Simulation summary

hexagonal Sr2Zn3Al (#187), biaxially strained by -1% in the (11-20) plane | PET-OMAD-S (machine-learned potential) | average volume per atom 24.3 Å³/atom
WCo5 (Cmmm), +1.2% biaxial strain in the (001) plane | DFT (PBEsol) | average volume per atom 11.0 Å³/atom
tetragonal GdHgAsO (#129) | DFT (PBEsol) | average volume per atom 18.8 Å³/atom
cubic TiO (#216) | DFT (PBEsol) | average volume per atom 12.1 Å³/atom; vs measured: TiO (Fm-3m): volume = 9.89 Å³/atom (diffraction)
monoclinic C22H16N2 (#14) | r2SCAN+D3(BJ) | average volume per atom 9.8 Å³/atom; vs measured: volume = 10.29 Å³/atom (120 K, diffraction)
rhombohedral LaYO3 (#148), at a pressure of 9 GPa | SCAN+rVV10 | average volume per atom 14.8 Å³/atom
tetragonal MgPd6Ga (#123) | r2SCAN+D3(BJ)-ATM | average volume per atom 14.8 Å³/atom
cubic CoNi3S4 (#215) | DFT (PBEsol) | average volume per atom 15.8 Å³/atom
trigonal ordered Mg0.5Cd0.5S (#156) | rSCAN | average volume per atom 23.9 Å³/atom
ScHSSe (Cmc21) | PET-MAD-S 1.6+D3(BJ) (machine-learned potential) | average volume per atom 21.7 Å³/atom
SrP3 (C2/m), at 1 GPa | DFT (PBEsol) | average volume per atom 20.8 Å³/atom
tetragonal Ag6PNbS8 (#115) | MACE-MPA-0 (machine-learned potential) | average volume per atom 31.5 Å³/atom
tetragonal MgSnBi2 (#122), at a pressure of 3 GPa | r2SCAN meta-GGA | average volume per atom 35.0 Å³/atom
tetragonal CeCu2Si2 (#139), at a pressure of 4 GPa | DFT (PBEsol) | average volume per atom 15.3 Å³/atom; vs measured: CeCu2Si2 (I4/mmm) at ambient pressure: volume = 16.59 Å³/atom (198 K, diffraction)
Ni2Cu (Immm) | r2SCAN meta-GGA | average volume per atom 10.8 Å³/atom
ReIr3 (P63/mmc) | HSE06 hybrid DFT | average volume per atom 14.0 Å³/atom
tetragonal Au5Zn3 (#123) | PET-MAD-S 1.6 (machine-learned potential) | average volume per atom 16.2 Å³/atom
trigonal BaVAsO6 (#162) | HSE06 hybrid DFT | average volume per atom 13.5 Å³/atom
EuCu2Ga2 (P4/nmm) | HSE06 hybrid DFT | average volume per atom 18.9 Å³/atom
PtTl2F6 (P-3m1), +3% uniaxial strain along [1-100] | PET-OMat-S (machine-learned potential) | average volume per atom 17.9 Å³/atom
orthorhombic CaPtAs2 (#63) | DFT (PBEsol) | average volume per atom 20.6 Å³/atom
monoclinic ordered Si2Se2.5S0.5 (#12) | DFT (PBEsol) | average volume per atom 19.9 Å³/atom
rhombohedral TiAlO3 (#148), biaxially strained by +0.5% in the (0001) plane | r2SCAN meta-GGA | average volume per atom 9.6 Å³/atom
hexagonal NbMoN2 (#187) | HSE06 hybrid DFT | average volume per atom 10.2 Å³/atom
orthopyroxene MgGeO3, biaxially strained by -2.25% in the (001) plane | rigid-ion Morse (force field) | average volume per atom 11.7 Å³/atom; vs measured: unstrained MgGeO3 (C2/c): volume = 10.88 Å³/atom (293 K, diffraction)
FePdNi (P-6m2) | mBEEF | average volume per atom 12.5 Å³/atom
tetragonal CaPt2GeSi (#129) | rVV10 | average volume per atom 19.1 Å³/atom
rhombohedral Ga2Se2Te (#160) | optPBE-vdW | average volume per atom 25.0 Å³/atom; vs measured: Ga2Se2Te (I41md): volume = 28.26 Å³/atom (diffraction)
rhombohedral CaTiBr6 (#148) | r2SCAN meta-GGA | average volume per atom 30.2 Å³/atom
Zn2N (P42/mnm) | r2SCAN meta-GGA | average volume per atom 12.6 Å³/atom
WNb3S7Te (Pm) | r2SCAN+rVV10 | average volume per atom 20.3 Å³/atom
rhombohedral Ba2SrP2O8 (#166) | DFT (PBEsol) | average volume per atom 13.9 Å³/atom